According to SevenNet-0 (machine-learned potential), Cr<sub>3</sub>Pd (space group Pm-3n) has a formation enthalpy of 0.14 eV/atom. According to MACE-MPA-0 (machine-learned potential), AgGa<sub>2</sub>PSe<sub>2</sub> (space group I-4m2) ((001) biaxial strain, ε = +1%) has an average volume per atom of 24.3 A^3/atom. According to PBEsol, Hg3WN4 (space group I-42m) has a density of 11.03 g cm⁻³, an average nearest-neighbour interatomic distance of 2.035 Å, a lattice parameter a of 5.055 Å, a unit cell dimension c of 9.920 Å and a mean bond length between the Hg site and its 4 nearest neighbours of 2.290 Å. According to optB86b-vdW+U, C<sub>4</sub>H<sub>12</sub>CuN<sub>2</sub>O<sub>4</sub> (space group P2<sub>1</sub>/c) (at 0.5 gigapascals) (remark: doubtful) has a hole eff. mass (directional harmonic avg.) of 4.526 m_0. According to PET-OMat-S (machine-learned potential), Fe<sub>3</sub>PdNi<sub>12</sub> (space group P4/mmm) has a Hill shear modulus of 90.67 GPa, an aggregate Young's modulus Y (VRH) of 232.7 GPa, an elastic constant C<sub>11</sub> of 251.8 GPa, an elastic constant C<sub>12</sub> of 143.1 GPa, an elastic constant C<sub>13</sub> of 142.2 GPa and an elastic constant C<sub>33</sub> of 253.4 GPa. At the PET-OMAD-S (machine-learned potential) level, Cu<sub>5</sub>Zn<sub>4</sub>Sn (space group P4/mmm) shows a lowest optical phonon frequency at Γ (imaginary shown as negative) of 40.46 cm-1. At the r²SCAN level, Ta2PtAl3 (space group R-3m) shows an average volume per atom of 15.4 A^3/atom. According to PBEsol, BaGe<sub>2</sub>O<sub>5</sub> (space group C2/m) has a formation enthalpy of -2.09 eV/atom. At the r²SCAN level, CdZnTe<sub>2</sub> (space group Pna2<sub>1</sub>) (-2.4% uniaxial strain parallel to [001]) shows a hole eff. mass (directional harmonic avg.) of 0.243 m_0, a strain-induced change in total energy of 4.295 meV atom⁻¹ and an axial stress under uniaxial loading (tensile positive) of -1.722 GPa. According to HSE06, CaAl<sub>2</sub>As<sub>2</sub> (space group R-3m) (+1.8% shear, axes [1-100] and [11-20]) has a theoretical bandgap of 0.70 eV. According to PBEsol, CoAgAl<sub>5</sub> (space group R3m) has an average volume per atom of 15.0 A^3/atom. According to mTASK, SrCa<sub>2</sub>Cr<sub>3</sub>Ni<sub>3</sub>P<sub>6</sub> (space group F222) (at 6 gigapascals) has a theoretical bandgap of 0.00 eV. According to r²SCAN, TaWMo<sub>4</sub>CuIr (space group Pmm2) has a largest Cu–ligand distance in the first coordination shell of 2.802 Å. According to HSE06, YInTa2O8 (space group P2) (on the lattice of LaYTa2O8) has a theoretical bandgap of 4.71 eV. At the TPSS level, Pb<sub>2</sub>SeS (space group P4/mmm) (+1.5% (001) biaxial strain, out-of-plane dimension fixed) shows a theoretical lowest direct bandgap of 0.447 eV. Measurements on unstrained PbS0.5Se0.5 (alloy, Fm-3m) find a band gap of 0.33 eV (300 K). According to r²SCAN, ScGaF6 (space group R-3) has an elastic constant C<sub>33</sub> of 96.26 GPa, an elastic constant C<sub>44</sub> of 54.39 GPa, a polycrystalline Poisson's ratio ν (Hill average) of -0.008, a v<sub>L</sub> (polycrystal) of 4.454 km s⁻¹, a transverse wave speed c<sub>T</sub> in a polycrystalline solid of 3.162 km s⁻¹ and a Debye temperature derived from elastic moduli of 431.0 K. At the PBEsol level, ScCr2Ge2 (space group I4/mmm) (-1.5% biaxial strain in the (001) plane, other dimensions held) shows a magnetization M of 0.00 μB/atom. According to PET-MAD-S 1.6 (machine-learned potential), Pt3AuBi8 (space group R-3) has a formation enthalpy of -0.21 eV/atom. According to r²SCAN, Co<sub>2</sub>FeSi (space group Pm-3m) has a density of states N(E) averaged over approximately E<sub>F</sub> ± 0.4 eV of 0.411 states/eV per atom, a spin polarisation in the vicinity of the Fermi level of -31.86 % and a largest on-site spin moment of 3.169 μB. Experiment gives Co2FeSi (L2_1 full Heusler, Fm-3m) an ordered moment of 2.6 μB (for Fe, 300 K, XMCD at L2). According to SevenNet-l3i5 (machine-learned potential), SrY<sub>2</sub>F<sub>8</sub> (space group P4/mmm) has a formation enthalpy of -4.07 eV/atom. According to PET-OMat-S (machine-learned potential), TaWMo<sub>2</sub>Co<sub>12</sub> (space group P-6m2) has a Hill shear modulus of 124.9 GPa, an aggregate Young's modulus Y (VRH) of 318.2 GPa, an elastic constant C<sub>11</sub> of 416.7 GPa, an elastic constant C<sub>12</sub> of 168.6 GPa, an elastic constant C<sub>13</sub> of 124.5 GPa and an elastic constant C<sub>33</sub> of 439.9 GPa. At the PBEsol level, FeCo<sub>2</sub>Pt<sub>4</sub>Ni (space group P2/m) shows a shortest center-to-vertex distance in the Ni coordination polyhedron of 2.627 Å and a largest Ni–ligand distance in the first coordination shell of 2.671 Å. At the r2SCAN0 level, BeZn3Se2Te2 (space group Pmm2) shows a theoretical lowest direct bandgap of 3.340 eV. According to AK13, Na<sub>2</sub>SrCdSb<sub>2</sub> (space group P-4m2) has a ⟨ε<sub>∞</sub>⟩ of 7.150 and a mean long-wavelength refractive index of 2.674. At the r2SCAN+D3(BJ) level, VSn<sub>2</sub>Se<sub>6</sub> (space group C2/m) (+2% uniaxial strain parallel to [010]) (remark: doubtful: the k-mesh, or the interpolation on it, may be too coarse) shows a magnetization M of 0.13 μB/atom. According to r²SCAN, Ga<sub>3</sub>AlAsBi<sub>3</sub> (space group Pmm2) has a compression modulus of 49 GPa. At the MACE-MPA-0 (machine-learned potential) level, Ru3NiGe4 (space group Pm) shows a formation enthalpy of -0.27 eV/atom. At the r²SCAN level, Li2Al2SeS3 (space group Amm2) (P1 order with 50% unlike pairs) (remark: doubtful) shows a hole eff. mass (directional harmonic avg.) of 1.426 m_0. At the SCAN level, BeAu<sub>2</sub>F<sub>4</sub> (space group I-42m) shows an average volume per atom of 14.1 A^3/atom. At the MS-B86bl level, Fe<sub>6</sub>PtNi (space group P4/mmm) (P4/mmm ordering, 33% unlike pairs) (remark: doubtful: it includes the strain energy of another functional's geometry) shows a relative energy E<sub>rel</sub> (reference: Fm-3m ordering) of -49.57 meV atom⁻¹. At the PBEsol level, Hf<sub>8</sub>Cr (space group I4/mmm) (cell parameters taken from Nb<sub>8</sub>Cr) shows a density of states N(E) averaged over approximately E<sub>F</sub> ± 0.2 eV of 1.314 states/eV per atom. According to PBEsol, Ca3ScAu4 (space group P4/mmm) (-3% biaxial strain in the (001) plane) has a density of states N(E) averaged over approximately E<sub>F</sub> ± 0.2 eV of 0.677 states/eV per atom and an avg. in-plane stress (+ = tension) of -2.827 GPa.